Simulation summary

| formula | space group | case | measured | method | calculated band gap [eV] |
|---|---|---|---|---|---|
| CoNi3Si8 | Pmmm | external pressure of 10 GPa | - | DFT-r2SCAN | 0.00 |
| Ge2Sc2Se5 | P-3m1 | using the Ge2Ga2Se5 cell parameters | - | rev-vdW-DF2 | 0.77 |
| Ca3SiO | Pm-3m | - | Ca3SiO (Pnma): band gap = 0.87 eV (powder, diffuse reflectance) | DFT-HSE06 | 0.53 |
| GaAl2BN4 | Pmm2 | - | - | HSE06@PBE | 3.93 |